First-principles data

We ran HSE06 on Mg3MoN4 in Pmn21, #31 (+1.5% biaxial strain in the (010) plane, other dimensions held) and found that its mean distance to the closest neighbouring atom is 1.941 Å, its shortest Mo–neighbor distance in the first coordination shell is 1.839 Å and its distance from Mo to its farthest first-shell neighbor is 1.866 Å. We ran r²SCAN-L on NbSnS2Se2 in P-3m1 (remark: doubtful: it includes the strain energy of another functional's geometry) and found that its formation enthalpy is -0.69 eV atom⁻¹. When MnFe2Al3 in Cmmm, #65 (at 8 GPa) is calculated with PBEsol+DMFT, the largest persistent d-electron local moment in the paramagnet is 2.272 μ_B and the largest instantaneous d-shell moment m_inst is 2.706 μ_B. We ran HSE06 on MnCo2InN in P4/mmm, #123 (-1.6% uniaxial strain along [001]) and found that its largest atomic spin magnetic moment is 3.611 μ_B. We ran r2SCAN on Co3Ir2Si5 in P4/mmm and found that its magnetic moment is 0.25 μB per atom. We ran WC on cotunnite-type PbBr2 in Pnma and found that its volume is 29.6 Å^3/atom. Experiment gives it a volume of 30.34 Å³/atom (diffraction). When ordered AgCdIn0.5Ga0.5 in Pm, #6 (+1.2% biaxial strain in the (001) plane) is calculated with HSE06 (remark: doubtful: it relaxed to a cell whose proportions differ from the given one's by over 8%), the calculated band gap is 0.00 eV. When SrGeS2 in P4/mmm, #123 is calculated with GAM, the minimum optical phonon frequency ω_min at the Γ point (imaginary modes negative) is -203.3 cm-1. When ordered Ca3Sn0.5Si0.5O in P4/mmm, #123 (P4/mmm order with 33% unlike pairs) is calculated with revPBE0, the calculated band gap is 0.91 eV. When Sn2HfF8 in C2/m, #12 (-0.75% biaxial strain in the (001) plane) is calculated with rev-vdW-DF2, the distance from Hf to its farthest first-shell neighbor is 2.010 Å and the ε⊥ (normal to the (001) plane) is 1.169 %. We ran PBEsol on FeW3 in Fm-3m, #225 and found that its magnetic moment is 0.46 μB per atom. We ran rVV10 on NbW3Se5Te3 in P3m1, #156 (-1.5% uniaxial strain along [0001]) and found that its density of states N(E) averaged over approximately EF ± 0.4 eV is 0.276 states/eV per atom, its ΔE vs. the undeformed cell is 0.939 meV per atom and its uniaxial stress (+ tensile, − compressive) is -0.915 GPa. When SrAg4Ge3 in P4/mmm, #123 is calculated with M06-SX, the density of states N(E) averaged over approximately EF ± 0.2 eV is 0.272 states/eV per atom. We ran TM on PtCoSn in C2/m, #12 and found that its calculated band gap is 0.00 eV. When HgMgSeTe in Pmn21 is calculated with r2SCAN, the vt (polycrystal) is 1.613 km/s and the Debye temperature from elastic wave velocities is 172.2 K. When C13H11Br2N2Sb in Cm, #8 (at 8 GPa) is calculated with PBEsol, the volume is 9.1 Å^3/atom. In the lab, C13H11Br2N2Sb (Cm) at ambient pressure shows a volume of 12.23 Å³/atom (120 K, diffraction). When C2H4N2O2 in P21/c, #14 (at 1.5 GPa) is calculated with HSE06+D3, the cell length a is 3.365 Å, the b lattice parameter is 6.024 Å, the c-axis lattice parameter is 8.686 Å, the calculated density is 1.773 g/cm3, the mean distance to the closest neighbouring atom is 1.100 Å and the shortest H–neighbor distance in the first coordination shell is 1.039 Å. Measurements on C2H4N2O2 (P21/c) find a = 3.493, b = 6.195, c = 8.952 Å (single crystal, 100 K, single-crystal X-ray diffraction, on the paper's own axes). We ran rev-vdW-DF2 on Zr2SnS2Se4 in P3m1, #156 and found that its formation enthalpy is -1.11 eV atom⁻¹. We ran PBEsol on Zr2TaNbGe2 in Immm and found that its formation enthalpy is -0.74 eV atom⁻¹. We ran TPSS on Ni2MnGa in I4/mmm (at 15 GPa) and found that its calculated band gap is 0.00 eV. As measured, Ni2MnGa (phase not stated) at ambient pressure has a band gap of 0 eV (metallic, no gap). When MnRhCoSi in F-43m, #216 (-2% biaxial strain in the (001) plane) is calculated with HSE06, the calculated band gap is 0.00 eV. We ran HSE06 on ordered In0.5Al0.5N in P3m1, #156 and found that its volume is 12.9 Å^3/atom. We ran vdW-DF-cx on chromium(IV) oxide in R3m, #160 and found that its elastic stiffness c33 is 54.73 GPa, its elastic stiffness c44 is 15.29 GPa and its Poisson's ratio (Voigt–Reuss–Hill average) is 0.251. We ran HSE06 on hexagonal diamond elemental silicon and found that its calculated band gap is 0.96 eV. In the lab, it shows a band gap of 1.2 eV (4-layer polytype, optical transmission).